Task: estimate the rVV10 result for Ru2CoPt4Cu in P4/mmm (-1% biaxial strain in the (001) plane).
Answer: mean density of states in a window of roughly ±0.2 eV centred on E<sub>F</sub> 1.112 states/eV per atom, degree of spin polarisation around E<sub>F</sub> -15.23 %, largest local magnetic moment (spin contribution) 1.956 μ_B, MAE per atom (> 0 for easy axis) -0.113 meV atom⁻¹, magnetocrystalline anisotropy energy density (positive for an easy axis) -1.248 MJ/m³ and local orbital moment on the most magnetic species 0.063 μ_B

Q: What does HSE06 hybrid DFT give for K4Li2AlGaP4 in I222 (-1.5% biaxial strain in the (001) plane)?
A: The computed direct gap E<sub>g</sub>,dir is 2.617 eV, the strain-induced change in total energy is 2.361 meV atom⁻¹ and the mean biaxial stress (tension positive) is -1.049 GPa.

Task: estimate the HSE06 hybrid DFT result for MnBi2O6 in P-31m (on the lattice of MgBi2O6).
Answer: magnetization M 0.35 μB per atom

Task: estimate the PET-OMat-S (machine-learned potential) result for NbCu<sub>3</sub>S<sub>3</sub>Se in R3m (remark: without LO-TO splitting).
Answer: maximum zone-center phonon frequency (no LO-TO splitting) 412 1/cm

Q: What does DFT (PBEsol) give for Ti<sub>2</sub>FeS<sub>4</sub> in Fd-3m?
A: The magnetization M is 0.00 μB per atom.

Q: What does PET-MAD-S 1.6 (machine-learned potential) give for AuPtCu<sub>7</sub> in Imm2 (+2.4% (100) biaxial strain, out-of-plane dimension fixed)?
A: The strain-induced change in total energy is 13.62 meV atom⁻¹ and the mean biaxial stress (tension positive) is 6.832 GPa.

Q: What does PET-OMat-S (machine-learned potential) give for Co<sub>5</sub>Ge<sub>3</sub> in Cmmm ((010)-plane biaxial strain: -1.2%)?
A: The mean atomic volume is 11.6 Å³/atom.

Q: What does LAK give for mitrofanovite Pt<sub>3</sub>Te<sub>4</sub> (1 GPa)?
A: The mean density of states in a window of roughly ±0.2 eV centred on E<sub>F</sub> is 0.297 states/eV per atom.

Task: estimate the rVV10 result for Ta<sub>2</sub>NiSe<sub>6</sub> in C2/m.
Answer: mean density of states in a window of roughly ±0.2 eV centred on E<sub>F</sub> 0.198 states/eV per atom

Q: What does DFT (PBEsol) give for diterbium trioxide in P-3m1 ((0001)-plane biaxial strain: +1%)?
A: The magnetization M is 2.40 μB per atom.

Q: What does vdW-DF3-opt1 give for C<sub>12</sub>H<sub>6</sub>Te<sub>6</sub> in C2/c?
A: The hole effective mass m<sub>h</sub>* harmonically averaged over directions is 0.909 mₑ.

Task: estimate the PBEsol+D3(BJ) result for Sr<sub>2</sub>TeCl<sub>2</sub> in P-3m1 (lattice fixed to that of Ca<sub>2</sub>TeCl<sub>2</sub>).
Answer: computed band gap 2.69 eV

Q: What does DFT-LDA give for SnGePb<sub>6</sub> in Pmm2 (0.5 GPa)?
A: The mean density of states in a window of roughly ±0.2 eV centred on E<sub>F</sub> is 0.272 states/eV per atom.

Q: What does mTASK give for PtPd<sub>4</sub>Mn in C2/m (+3% (001) biaxial strain, out-of-plane dimension fixed)?
A: The computed band gap is 0.00 eV.

When MgTiO3 (R-3) is measured, the bulk modulus is 161 GPa (single crystal, high-pressure single-crystal X-ray diffraction).
Task: estimate the MACE-MPA-0+D3(BJ) (machine-learned potential) result for orthorhombic perovskite magnesium titanium trioxide.
Answer: bulk elastic modulus 194 GPa

Task: estimate the DFT (PBEsol) result for ZrHf<sub>3</sub>O<sub>8</sub> in R-3m (10 GPa).
Answer: hole effective mass m<sub>h</sub>* harmonically averaged over directions 0.702 mₑ